formula; symmetry; system; lab value; method; result
Mo; P63/mmc; -; Mo (Im-3m): volume 15.58 Å³/atom (diffraction); revPBE; volume 16 Å³ per atom
trigonal K₁.₅Na₀.₅SeO₄; -; under uniaxial strain of +3% in the [1-100] direction, other dimensions fixed; -; LDA; calculated smallest direct gap 3.707 eV
ZrHgN₂; R-3m, no. 166; -; -; PBE; volume 14 Å³ per atom
Fe₅B₂Si; I4/mcm, no. 140; -0.75% [001] uniaxial strain; Fe5B2Si (I4/mcm): net moment 1.13 μB/atom (at 5 K, from the magnetisation in 5 T, on a polycrystal); AM05; net magnetic moment 1.1 μB per atom